DFT results

compound & space group & case & method & result & lab value \\
\hline
cubic PtYSb & F-43m, cubic & - & r2SCAN & volume per atom 23.8 A^3/atom & volume 23.05 Å³/atom (diffraction) \\
Pd2Ag & I4/mmm & - & r2SCAN & calculated E$_{gap}$ 0.00 eV & - \\
Ta12Sb3Se2 & Cmmm & - & r2SCAN & calculated density 12.62 g/cm^3; formation energy ΔE$_{cp}$ relative to the most competing phases 157 meV per atom; cohesive energy (E$_{coh}$) 6.51 eV/atom; total DOS at the Fermi energy 0.78 per eV per atom & - \\
monoclinic Lu$_3$Ba$_4$NaH$_6$O$_6$ & P2$_1$/c, monoclinic & - & r2SCAN & calculated E$_g$^dir 3.52 eV & - \\
Sr3Cd2As2S2 & R-3m & - & r2SCAN+rVV10 & modulus of rigidity (G) 34 GPa; modulus of elasticity 84 GPa & - \\
Ba2GaNbO6 & P-3m1 & - & HSE06 & calculated E$_{gap}$ 4.59 eV & - \\
orthorhombic GaNbGe(1 1 3) & Fdd2, orthorhombic & slab: large & BEEF-vdW, on RPBE's structures & energy of adsorption E$_{ad}$ of hydrogen at the BEEF-vdW level -0.40 eV; energy of adsorption E$_{ad}$ of nitrogen at the BEEF-vdW level -1.31 eV; E$_{ads}$(H) − E$_{ads}$(N) (BEEF-vdW) 0.91 eV & - \\
hexagonal Mn$_6$Sr$_5$NaO$_{18}$ & P6$_3$/mcm, hexagonal & - & r2SCAN & formation energy -2.46 eV/atom & - \\
monoclinic ThYSi$_2$(0 0 1) & C2/c, monoclinic & - & RPBE & ΔE_H (RPBE) -0.51 eV; NH$_2$ adsorption energy (RPBE) -1.25 eV; RPBE adsorption energy difference ΔE_H − ΔE_NH$_2$ 0.73 eV & - \\
triclinic Sn$_7$Sr$_9$K$_8$HCl$_{38}$F & P1, triclinic & - & r2SCAN+rVV10 & compression modulus 27 GPa & - \\
monoclinic Ta$_6$TlS$_4$ & P2$_1$/c, monoclinic & - & r2SCAN & formation energy -0.76 eV/atom & - \\
cubic HfSr$_2$SiO$_6$ & Fm-3m, cubic & - & r2SCAN & electronic part of the relative permittivity at the r²SCAN level 3.93 & - \\
cubic LuAgCs$_2$Cl$_6$ & Fm-3m, cubic & - & r2SCAN & electronic part of the relative permittivity at the r²SCAN level 3.07 & - \\
rhombohedral Ga$_3$RbO$_5$ & R-3c, rhombohedral & interstitial hydrogen atom & r2SCAN, against HSE06's band edges & formation energy of interstitial H⁺ with the Fermi level at the valence band maximum (H$_2$ gas reference) -2.24 eV & - \\
tetragonal GaNiBaO(1 1 0) & P4/nmm, tetragonal & no spin & r2SCAN & vacuum work function 2.49 eV & - \\
orthorhombic Na$_2$S & Pnma, orthorhombic & - & r2SCAN & calculated density 2.04 g/cm^3; formation energy ΔE$_{cp}$ relative to the most competing phases 35 meV per atom; cohesive energy (E$_{coh}$) 2.94 eV/atom & Na2S (Fm-3m): density 1.856 g/cm³ (293 K), cohesive energy 204.7 kcal/mol (experimental atomization energy per formula unit) \\
rhombohedral Y$_2$LaS$_4$ & R-3m, rhombohedral & - & r2SCAN+rVV10 & modulus of rigidity (G) 20 GPa; modulus of elasticity 51 GPa & - \\
δ-Y$_2$Si$_2$O$_7$(3 1 0) & Pnma, orthorhombic & - & r2SCAN & surface energy 1.29 J/m^2 & - \\
Si9O4N6 & P21 & - & r2SCAN & compression modulus 126 GPa & - \\
monoclinic SnZn$_2$MgPN$_5$ & P2$_1$, monoclinic & - & HSE06 & calculated E$_{gap}$ 3.01 eV & - \\
HgIn14Ge6S28 & P-1 & - & r2SCANh & calculated density 4.61 g/cm^3; formation energy ΔE$_{cp}$ relative to the most competing phases 88 meV per atom & - \\
perovskite NiGdO$_3$ & Pnma, orthorhombic & - & r2SCAN & elongation of the equilibrium morphology 1.05; flatness of the Wulff construction 1; percentage of total facet area from the dominant form in the equilibrium morphology 62 %; weighted surface energy γ̄ (Wulff shape) 1.44 J/m^2; energy of formation of a 5 nm nanocrystal -2.337 eV/atom; equilibrium morphology sphericity 0.93 & - \\
monoclinic V$_6$La$_5$Na$_5$O$_{26}$ & Pm, monoclinic & - & r2SCAN+U & formation energy -2.79 eV/atom & - \\
rhombohedral Cu$_2$Pt$_4$Rh & R-3m, rhombohedral & - & r2SCAN & calculated density 16.96 g/cm^3; formation energy ΔE$_{cp}$ relative to the most competing phases 40 meV per atom; cohesive energy (E$_{coh}$) 5.21 eV/atom; total DOS at the Fermi energy 1.03 per eV per atom & - \\